Task: estimate the r2SCAN meta-GGA result for Li4SnSiS6 (P1).
Answer: volume 21 Å³ per atom

Q: What does r2SCAN meta-GGA give for Au6Sn2Bi3Sb (Amm2)?
A: The volume is 24 Å³ per atom.

Q: What does rVV10 give for AsO (P-1)?
A: The volume is 16 Å³ per atom.

Task: estimate the MACE-MPA-0 (machine-learned potential) result for Sr2ZrO4 (Pbam).
Answer: volume 15 Å³ per atom

Task: estimate the r2SCAN meta-GGA result for La3MnFeSb3O14 (R-3m).
Answer: volume 13 Å³ per atom

In the lab, PbTiO3 (P4mm) shows a volume of 12.63 Å³/atom (diffraction).
Q: What does WC give for tetragonal PbTiO3 (P4mm)?
A: The volume is 13 Å³ per atom.

Task: estimate the DFT (PBEsol) result for Co5Pt3Ge4 (Pm).
Answer: volume 13 Å³ per atom

Task: estimate the rev-vdW-DF2 result for InSbTe3 (P2/m).
Answer: volume 32 Å³ per atom